Simulation summary

At the HSE06@PBE level, a (001)-oriented surface of silicon-I (H-capped slab of thickness 10.9 Å) shows an E_vac − E_VBM of 5.4 eV. According to DFT (PBE), a (001)-oriented surface of scheelite-type barium tungstate (I41/a, tetragonal) (slab thickness = 12.9 Å) has an E_vac − E_VBM of 6.9 eV. At the DFT (PBEsol) level, a (100)-oriented surface of In1 N4 Sc2 Y1 (I-4m2, tetragonal) (slab thickness = 4.6 Å) shows an E_vac − E_VBM of 3.6 eV. According to LAK, a (001)-oriented surface of monoclinic silver carbonate (slab thickness = 15.0 Å) has an E_vac − E_VBM of 6.4 eV. At the DFT (PBE) level, the (001) surface of Ti3O5 (Cmcm) (4.9 Å film) shows an E_vac − E_VBM of 4.5 eV. At the r2SCAN meta-GGA level, a 2D slab of GST124 (remark: doubtful) shows an E_vac − E_VBM of 5.3 eV. Experimentally, the (110) surface of ZnSe (F-43m) has an ionisation energy of 6.82 eV ((110) face). At the DFT (PBE) level, a (110)-oriented surface of zinc-blende ZnSe (slab thickness = 10.1 Å) shows an E_vac − E_VBM of 5.7 eV. According to WC, the (110) surface of zinc-blende SiGe (F-43m) (5.9 Å film, hydrogen-capped) has an E_vac − E_VBM of 4.7 eV. At the revPBE level, a (100)-oriented surface of Hg1 Mn2 S3 (Imm2, orthorhombic) (slab thickness = 6.1 Å) shows an E_vac − E_VBM of 4.3 eV. At the DFT-LDA level, a 2D slab of FeOCl-type zirconium nitride iodide (layer number N = 1) shows an E_vac − E_VBM of 6.1 eV. As measured, the (111) surface of Cu2O (Pn-3m) has an ionisation energy of 5.62 eV (cuprite, simple cubic, (111) face, 300 K, photoemission with 6 eV laser light). According to HSE06 hybrid DFT, a (111)-oriented surface of cuprite cuprous oxide (slab thickness = 5.0 Å) has an E_vac − E_VBM of 6.1 eV. At the DFT-LDA level, a 2D slab of P-gold(I) bromide (2 monolayers) shows an E_vac − E_VBM of 5.3 eV.